Formula, Symmetry, Case, observed, Theory, Remark, Result
ZrTiAg2Cu2In2, "P-4m2, tetragonal", keeping the ZrTiPd2Cu2In2 lattice, -, AM05, -, average DOS within approximately ±0.2 eV of the Fermi level 0.444 states/eV per atom
S, Cmcm, -, "S (orthorhombic S8, Fddd): highest zone-centre phonon = 470 cm⁻¹ (powder, Raman)", rVV10, without LO-TO splitting, ω_max(Γ) 696 cm^-1
Mg2AsP3, C2, -, -, PET-OMat-S (machine-learned potential), -, volume 22.7 Å³/atom
Rb2NaScCl6, "Fm-3m, cubic", keeping the Rb2NaAlCl6 lattice, -, TASK, -, lowest photon energy hν with α ≥ 10 μm⁻¹ 5.472 eV; R at 589 nm 5.979 %; index of refraction at 589 nm 1.647; Im(ñ) at 589 nm 0.000; index of refraction at 193 nm 1.392; Im(ñ) at 193 nm 0.419
CsKGe2F6, "Pm, monoclinic", -, -, PBEsol, -, static relative permittivity 8.9
TiSi, "P4/mmm, tetragonal", keeping the TiAl lattice, -, r²SCAN, -, lowest zone-centre optic mode frequency (negative when imaginary) 158.5 cm^-1
SiO2, "C222_1, orthorhombic", uniaxial strain ε = +4.5% along [001], "unstrained SiO2 (quartz, P3121): refractive index = 1.544 (at 589 nm, birefringent)", r²SCAN, -, orientationally averaged refractive index in the long-wavelength limit 1.445
Nb4C2SeSTe2, Cm, +1% biaxial strain in the (100) plane, -, r2SCAN+D3(BJ), doubtful, average DOS within approximately ±0.2 eV of the Fermi level 0.175 states/eV per atom
CdZn3Se3Te, "P3m1, trigonal", uniaxial strain ε = +1.5% along [11-20], -, Stillinger-Weber (force field), -, E(ε) − E(0) 1.510 meV/atom; uniaxial tensile stress (negative in compression) 1.271 GPa
BaSr2As2, "P-3m1, trigonal", -, -, GLLB-SC, -, electron effective mass m* 0.73 m₀
NbMoN, "Pmn2_1, orthorhombic", -, -, PBEsol, -, lowest zone-centre optic mode frequency (negative when imaginary) 134.0 cm^-1; electron-phonon coupling parameter 0.838; electron mean free path at 300 K 2.626 nm
Hf4SeS, "P-6m2, hexagonal", -, -, HSE06, -, average DOS within approximately ±0.2 eV of the Fermi level 0.340 states/eV per atom